Simulation summary

Task: estimate the r2SCAN meta-GGA result for MgCdZn2Te4 in Amm2.
Answer: direction-averaged hole mass m$_{h}$ (harmonic mean) 0.348 m₀

Q: What does DFT (PBEsol) give for Na$_{2}$SrPbCl$_{6}$ in R3, rhombohedral ([11$\bar{2}$0], [1$\bar{1}$00] shear strain component = +1.12%)?
A: The E(ε) − E(0) is 0.079 meV/atom and the τ is 0.080 GPa.

Task: estimate the PET-OMAD-S (machine-learned potential) result for GeS2 in Fdd2 (+0.8% uniaxial strain along [010]) (remark: without LO-TO splitting).
Answer: highest Γ-point phonon frequency 423 cm^-1

Q: What does HSE06 hybrid DFT give for CaMg3Rh4N4 in I4/mmm?
A: The density of states within about 0.4 eV of the Fermi energy is 0.366 states/eV per atom, the shear modulus (VRH average) is 65.01 GPa, the VRH-averaged elastic modulus E is 168.4 GPa, the highest Γ-point phonon frequency of the simulation cell is 811.7 cm^-1, the ΔE$_{mix}$ vs. P4/mmm CaRhN and P4/mmm MgRhN is 54.12 meV/atom and the Poisson's ratio ν$_{H}$ in the Hill approximation is 0.295.

Task: estimate the r2SCAN meta-GGA result for Nb$_{5}$Ag in Cmmm, orthorhombic (same cell size and shape as Nb$_{5}$Cu).
Answer: mean NN distance 2.772 Å and ⟨d⟩ from the Ag site to its 14 NNs 2.998 Å

Q: What does r2SCAN meta-GGA give for ScZr3 in P4/mmm (remark: without LO-TO splitting)?
A: The highest Γ-point phonon frequency is 167 cm^-1.

Task: estimate the DFT-LDA result for Cu$_{2}$In$_{3}$ in P$\bar{3}$m1, trigonal (remark: without LO-TO splitting).
Answer: highest Γ-point phonon frequency 191 cm^-1

Task: estimate the r2SCAN+D3(BJ)-ATM result for Li2O in Pnma (-2.4% biaxial strain in the (001) plane).
Answer: atomic volume 7 Å³ per atom
Measurements on unstrained Li2O (Fm-3m) find a volume of 8.19 Å³/atom (diffraction).

Q: What does r2SCAN meta-GGA give for TiFeCo3Au in R3m (remark: doubtful)?
A: The density of states within about 0.4 eV of the Fermi energy is 0.766 states/eV per atom, the spin polarisation near the Fermi level is -41.61 %, the highest Γ-point phonon frequency of the simulation cell is 343.4 cm^-1, the largest atomic spin magnetic moment is 2.877 μ_B and the ΔE$_{mix}$ vs. F$\bar{4}$3m TiCo$_{4}$Au and F$\bar{4}$3m TiFe$_{4}$Au is -38.43 meV/atom.

Q: What does r2SCAN meta-GGA give for GeGa$_{2}$O$_{4}$ in Ama2, orthorhombic (under biaxial strain of -1% in the (010) plane)?
A: The static dielectric constant is 9.

Q: What does DFT (PBEsol) give for Ga2AlInN2As2 in Pm?
A: The bulk modulus B$_{0}$ is 102 GPa.

Q: What does DFT-LDA give for L12 TaIr$_{3}$ (under 4 GPa pressure)?
A: The lowest optical-branch frequency at the BZ center (negative for an imaginary mode) is 135.6 cm^-1.

Task: estimate the PET-OMAD-S (machine-learned potential) result for Al$_{5}$P$_{4}$Sb in I$\bar{4}$m2, tetragonal.
Answer: formation enthalpy -0.4 eV/atom

Task: estimate the RS-DDH+SOC result for AlGaS$_{2}$Te in Cc, monoclinic.
Answer: computed energy gap 3.2 eV

Q: What does SevenNet-0 (machine-learned potential) give for Zr$_{4}$InO$_{2}$Se in P$\bar{6}$m2, hexagonal?
A: The bulk modulus B$_{0}$ is 186 GPa.

Task: estimate the r2SCAN-L result for Be2Si2PAs3 in C2.
Answer: atomic volume 18 Å³ per atom

Task: estimate the HSE06 hybrid DFT result for MoPt$_{3}$ in Pmmn, orthorhombic (under biaxial strain of +1.6% in the (100) plane) (remark: doubtful: the k-mesh, or the interpolation on it, may be too coarse).
Answer: density of states within about 0.2 eV of the Fermi energy 0.549 states/eV per atom

Q: What does PBEsol+D3(BJ) give for RbNa2BN2 in I4/mmm?
A: The C13 is 38.68 GPa, the C33 is 79.07 GPa, the C44 is 9.87 GPa, the Poisson's ratio ν$_{H}$ in the Hill approximation is 0.337, the longitudinal sound speed in the polycrystalline material is 5.010 km s⁻¹ and the transverse elastic wave velocity in the polycrystal is 2.486 km s⁻¹.

Task: estimate the HSE06 hybrid DFT result for B2 NiAl in Pm-3m.
Answer: atomic volume 12 Å³ per atom
Experiment gives it a volume of 11.96 Å³/atom (diffraction).

Task: estimate the HSE06 hybrid DFT result for Cd$_{5}$SnS$_{4}$Te$_{2}$ in P3m1, trigonal (same cell size and shape as Cd$_{5}$ZnS$_{4}$Te$_{2}$).
Answer: computed energy gap 1.0 eV

Task: estimate the SevenNet-0 (machine-learned potential) result for Ba$_{4}$SbBiO in I4mm, tetragonal.
Answer: formation enthalpy -1.5 eV/atom

Task: estimate the r2SCAN meta-GGA result for CuInSe2 in P-4m2 (+1.5% biaxial strain in the (001) plane).
Answer: E(ε) − E(0) 1.976 meV/atom and mean in-plane normal stress in the tension-positive convention 0.926 GPa

Task: estimate the DFT (PBEsol) result for Co2AgSn4 in R-3m.
Answer: bulk modulus B$_{0}$ 104 GPa

Task: estimate the PET-OMat-S (machine-learned potential) result for MgZrRh in P4/nmm, tetragonal.
Answer: formation enthalpy -0.5 eV/atom